Calculated properties

In the lab, CV2 (Pbcn) shows a volume of 10.99 Å³/atom (diffraction). CV2 [P-3m1, trigonal] was studied in HSE06, where its average volume per atom equals 10 Å³/atom.

Ti3CoIr2Al6 [Cmmm] (at 20 GPa) was studied in r²SCAN, where its average volume per atom equals 13 Å³/atom.

Ni2CuSn [I4/mmm, tetragonal] was studied in r2SCAN+rVV10, where its mean density of states in a window of roughly ±0.2 eV centred on E_F equals 0.535 states/eV per atom and its mean Fermi speed equals 5.403 10⁵ m/s.

θ-MnN [I4/mmm] (+2.4% biaxial strain in the (001) plane, other dimensions held) was studied in r²SCAN, where its total magnetic moment per atom equals 0.0 μB/atom.

Cd2GeSe4 [I-42m, tetragonal] was studied in r²SCAN, where its lattice parameter along the a axis equals 6.166 angstrom, its unit cell dimension c equals 10.57 angstrom, its mass density equals 5.067 g/cc, its average nearest-neighbor distance equals 2.451 angstrom and its mean Cd–neighbor distance (4 nearest neighbors) equals 2.659 angstrom.

Within PBEsol, CrPdFe3Ni [R3m, rhombohedral] (remark: doubtful) is found to have a longitudinal sound speed in the polycrystalline material of 5.740 km s⁻¹, a polycrystalline transverse sound velocity of 3.287 km s⁻¹ and a θ_D^el of 476.4 K.

Within rVV10, HfSe2 [R-3m, rhombohedral] is found to have a lowest ω_opt(Γ) (< 0 if imaginary) of 83.48 cm⁻¹.

Within HISS, MgSc2Rh [P4mm, tetragonal] (at a pressure of 6 GPa) is found to have a calculated energy gap of 0.0 eV.

Within OFR2, Ti2Co3NiAl6 [I4mm, tetragonal] (at a pressure of 3 GPa) is found to have an average volume per atom of 13 Å³/atom.

SrMg2CuGa [I4mm, tetragonal] was studied in PET-OMAD-S (machine-learned potential), where its average volume per atom equals 23 Å³/atom.

Within SevenNet-l3i5 (machine-learned potential), In6GaP4As3 [R3m, rhombohedral] is found to have a compression modulus of 56 GPa.

Pt4Si3Ge [Pm, monoclinic] (-3% axial strain along [001] at fixed cross-section) was studied in r²SCAN, where its mean density of states in a window of roughly ±0.2 eV centred on E_F equals 0.219 states/eV per atom, its E_strain equals 13.20 meV atom⁻¹ and its uniaxial tensile stress (negative in compression) equals -9.450 GPa.

When Nb3Pt (Pm-3n) is measured, the volume is 17.13 Å³/atom (diffraction). Within PBEsol, A15 Nb3Pt is found to have an average volume per atom of 17 Å³/atom.

AsTeBr [P63mc, hexagonal] was studied in DD-PBE0, where its calculated minimum direct energy gap equals 1.212 eV.

Y2GaP [C2/m, monoclinic] was studied in r²SCAN, where its mean density of states in a window of roughly ±0.4 eV centred on E_F equals 0.451 states/eV per atom and its Γ-point frequency of the computational cell's topmost phonon branch equals 303.6 cm⁻¹.

Sn7Ge3Pb2 [P3m1, trigonal] was studied in LDA, where its average volume per atom equals 32 Å³/atom.